Zn4WO7 [F-43m], (111)-plane biaxial strain: +2%, cell clamped out of plane by HSE06@PBE → theoretical direct band gap 4.562 eV
cubic STO [Pm-3m], input space group Pmmm, No. 47 by LDA → theoretical direct band gap 2.136 eV; vs observed: smallest direct gap = 3.75 eV (cubic perovskite)
trigonal tellurium [P3_221] by PBE → theoretical direct band gap 0.192 eV; vs observed: band gap = 0.33 eV (hexagonal)
trirutile-type magnesium tantalate, -1.6% uniaxial strain parallel to [001] by HSE06@PBE → theoretical direct band gap 4.840 eV; vs observed: MgTa2O6 (P42/mnm): optical gap = 4.28 eV (at an unstated temperature, from the absorption edge in transmission, on a single crystal)
Li3PbGaTe4 [P-43m] by PW91 → theoretical direct band gap 0.652 eV
ordered InBr0.5I0.5 [Cm], (001) in-plane biaxial strain of +1% by HSE06@PBE → theoretical direct band gap 1.046 eV
SnGeSe2 [Pmn21] by HSEsol → theoretical direct band gap 1.170 eV
Al2O3 [R3m], -1% biaxial strain in the (0001) plane by PBE0@PBE → theoretical direct band gap 6.592 eV; vs observed: unstrained Al2O3 (sapphire, R-3c): band gap = 9.0 eV (300 K)
ordered Mg0.5Zn0.5O [R-3m], (0001) in-plane biaxial strain of -4.5% by HSE06@PBE → theoretical direct band gap 5.122 eV; vs observed: Mg0.5Zn0.5O (alloy, P63mc): band gap = 4.5 eV (film)
ZrSiC2 [R3m] by r2SCAN0 → theoretical direct band gap 2.590 eV
BaCaSn2O6 [Fm-3m], on the lattice of BaCaTi2O6 by PBEsol → theoretical direct band gap 2.820 eV
LiHNb2O6 [R3], at 6 GPa by WC → theoretical direct band gap 3.044 eV
ordered Hf0.5Zr0.5S2 [P-3m1], (0001) in-plane biaxial strain of -1.6% by r2SCAN+rVV10 → theoretical direct band gap 1.831 eV
Hf3TiSSe7, 2D sheet, in-plane εxx = εyy = +4% by LDA → theoretical direct band gap 0.361 eV
NaTlSb2Se4 [C2/m], +2% strain along the [001] axis, no transverse cell relaxation by HSE06@PBE → theoretical direct band gap 1.002 eV
MgInAlO4 [R3m], at 6 GPa by r2SCAN0 → theoretical direct band gap 5.926 eV
BiSbS3 [C2/m] by HSE06 → theoretical direct band gap 0.676 eV
ordered Si0.5Ge0.5 [Pnma], +1% uniaxial strain parallel to [010] by PBE0 → theoretical direct band gap 1.455 eV
wurtzite GeC [P63mc], started as wurtzite by HSE06 → theoretical direct band gap 4.003 eV
Mg2Cd3S4Se [R3m] by PBEsol → theoretical direct band gap 1.679 eV
SnGe3Se2Te2 [C2/m] by LAK (remark: doubtful: the gap is so narrow that the bands may be crossed or inverted) → theoretical direct band gap 0.096 eV
In2GaAlP4 [P-4m2] by LDA → theoretical direct band gap 1.106 eV
LiC [Immm] by GW (G0W0@PBE) → theoretical direct band gap 5.663 eV
KLaHf2O6 [P4/mmm] by r2SCAN → theoretical direct band gap 4.219 eV